DFT results

With GGA-PBE, we obtain for tetragonal AgCu2AuSn2 (I4mm) (+1% biaxial strain in the (100) plane) a V/N of 19.1 Å³/atom.
Calculations on rhombohedral ordered Sn0.125Si0.875 (R3m) with GFN1-xTB (tight binding) yield a V/N of 23.0 Å³/atom.
Calculations on orthorhombic YCrO3 (+1% biaxial strain in the (100) plane) with r²SCAN (remark: not the ground state) yield a V/N of 11.1 Å³/atom.
With rev-vdW-DF2, we obtain for tetragonal CaSnCl4 (P4/nmm) a V/N of 25.6 Å³/atom.
With PBE+U, we obtain for monoclinic Ca6Y2Cr4O15 (C2) a V/N of 13.7 Å³/atom.
With GGA-PBE, we obtain for orthorhombic BC2N (P2221) a V/N of 5.9 Å³/atom.
With GGA-PBEsol, we obtain for α-cristobalite SiO2 (P41212) a V/N of 14.6 Å³/atom. As measured, it has a volume of 14.11 Å³/atom (10 K, diffraction).
Calculations on monoclinic Zr2Ta3C5 (C2/m) with MACE-MPA-0 (machine-learned potential) yield a V/N of 11.9 Å³/atom.
With PET-OMAD-S (machine-learned potential), we obtain for hexagonal MgCu2VO4 (P-6m2) (-0.5% biaxial strain in the (0001) plane) a V/N of 11.0 Å³/atom.
Calculations on Fe2CoMn (R-3m) with MEAM (force field) yield a V/N of 11.8 Å³/atom.
With PET-OMat-S (machine-learned potential), we obtain for orthorhombic NbAlB4 (Pmmm) a V/N of 9.0 Å³/atom.
Calculations on MoAs (P63/mmc) with PET-OMat-S (machine-learned potential) yield a V/N of 16.3 Å³/atom.
With PET-MAD-S 1.6 (machine-learned potential), we obtain for rhombohedral ordered Si2.5Ge0.5C2 (R3m) a V/N of 12.6 Å³/atom.
Calculations on orthorhombic NiFe (Fmmm) (-1% uniaxial strain along [100]) with GGA-PBEsol yield a V/N of 10.8 Å³/atom. Measurements on unstrained NiFe (P4/mmm) find a volume of 11.49 Å³/atom (diffraction).
With PET-MAD-S 1.6 (machine-learned potential), we obtain for monoclinic Sn3Ge4Te7 (C2/m) (+1.5% biaxial strain in the (010) plane) a V/N of 29.8 Å³/atom.
With MACE-MPA-0 (machine-learned potential), we obtain for tetragonal ordered AlAs0.5Sb0.5 (P-4m2) a V/N of 26.4 Å³/atom.